Simulation summary

crystal, symmetry, system, functional, remark, result, experiment
rhombohedral InCuGe2O6, "R3, no. 146", -, r²SCAN+rVV10, -, N(E) within ~0.2 eV of E_F 0.436 states/eV per atom, -
Hf4ZrTi3O4, Cm, -1.6% biaxial strain in the (010) plane, MACE-MPA-0 (machine-learned potential), -, E_strain 7.280 meV atom⁻¹; direction-averaged in-plane stress σ_ip (positive for tension) -5.217 GPa, -
cubic SnNi3, "Pm-3m, no. 221", using the Ni3Fe cell parameters, DFT (r2SCAN), -, single-crystal elastic constant C44 191.7 GPa; maximum atom-resolved spin moment 0.000 μ_B; VRH Poisson's ratio 0.324; polycrystalline P-wave velocity 7.001 km/s; v_t (polycrystal) 3.570 km/s; Debye temperature from elastic constants 538.1 K, -
tetragonal TiSr3GeO7, "I4mm, no. 107", -, hybrid DFT (HSE06), -, calculated bandgap energy 3.46 eV, -
orthorhombic Mo2As2P, "Imm2, no. 44", "ordering with Imm2 symmetry, 30% of pairs unlike", hybrid DFT (HSE06), -, calculated bandgap energy 0.00 eV, -
rhombohedral BiInKCs, "R3m, no. 160", under an applied pressure of 0.5 GPa, LAK, -, volume per atom 45.1 Å³/atom, -
MoCoGaC, P-3m1, -, r²SCAN+rVV10, -, N(E) within ~0.2 eV of E_F 0.394 states/eV per atom, -
orthorhombic Al2CoMn2B2, "Cmmm, no. 65", -, DFT-PBEsol, -, N(E) within ~0.2 eV of E_F 0.486 states/eV per atom; spin polarisation in the vicinity of the Fermi level 23.79 %; maximum atom-resolved spin moment 0.335 μ_B, -
orthorhombic Sc4PAsBi2, "Imma, no. 74", "ordering with C2/m symmetry, 62% of pairs unlike", PET-MAD-S 1.6 (machine-learned potential), -, compression modulus 73 GPa, -
Nb6FeSn2, P-62m, -, r²SCAN+rVV10, -, N(E) within ~0.2 eV of E_F 0.693 states/eV per atom, -
monoclinic NiPtCoFe, "P2/m, no. 10", -, DFT-PBEsol, -, N(E) within ~0.2 eV of E_F 0.865 states/eV per atom; average v_F 3.332 10⁵ m/s; spin polarisation in the vicinity of the Fermi level -57.31 %; maximum atom-resolved spin moment 2.900 μ_B, -
Nb2MoO8, Cmm2, on the lattice of V2MoO8, DFT-PBEsol, -, threshold energy for strong absorption (10 per micrometer) 2.794 eV; reflectance at 589 nm 21.85 %; refractive index at a wavelength of 589 nm 2.755; k (589 nm) 0.021; refractive index at a wavelength of 193 nm 1.513; k (193 nm) 1.615, -
Hf2BiN, R3m, -, DFT (r2SCAN), -, density 13.78 g/cm3; average nearest-neighbor distance 2.460 Å; lattice parameter along the a axis 3.470 Å; lattice parameter c 20.11 Å; avg. NN distance at the Bi site (12 neighbors) 3.234 Å, -
bcc antimony, -, under an applied pressure of 4 GPa, DFT-PBEsol, -, volume per atom 24.7 Å³/atom, Sb (R-3m) at ambient pressure: volume = 30.14 Å³/atom (diffraction)
hexagonal Bi3Se3O, "P6_3/m, no. 176", -, SevenNet-0 (machine-learned potential), -, formation enthalpy -0.49 eV/atom, -
tetragonal CdRb2SiTe4, "I-42m, no. 121", -, hybrid DFT (HSE06), -, formation enthalpy -0.72 eV/atom, -
VSCl, C2/m, -, DFT (r2SCAN), -, calculated bandgap energy 0.00 eV, -
BaYAlO4, I4mm, on the lattice of BaLaAlO4, hybrid DFT (HSE06), -, calculated smallest direct gap 5.092 eV, -
Na2ScRuO6, Fm-3m, -, MACE-MPA-0 (machine-learned potential), -, lowest Γ-point phonon frequency excluding acoustic modes (imaginary reported as negative) -103.1 1/cm, -
monoclinic SiSSe, "P2_1/c, no. 14", +2% [001] uniaxial strain, LC-ωPBE, -, threshold energy for strong absorption (10 per micrometer) 9.180 eV; reflectance at 589 nm 9.048 %; refractive index at a wavelength of 589 nm 1.860; k (589 nm) 0.000; refractive index at a wavelength of 193 nm 2.056; k (193 nm) 0.000, -
triclinic C20H16, "P-1, no. 2", under an applied pressure of 4.5 GPa, HSE06+D3, doubtful, electron effective mass 2.98 m_0, -
YLuAl2O6, P-3m1, -, MACE-MPA-0 (machine-learned potential), -, formation enthalpy -3.43 eV/atom, -
Hf2ZrCr3N6, P-62m, -, PET-OMat-S (machine-learned potential), -, lowest Γ-point phonon frequency excluding acoustic modes (imaginary reported as negative) 158.3 1/cm, -
tetragonal SnNiRhCeSb, "P4/nmm, no. 129", -, DFT-PBEsol, "doubtful: the average over energy may be far from the value at the Fermi level itself, and can even change the other way", N(E) within ~0.2 eV of E_F 2.316 states/eV per atom, -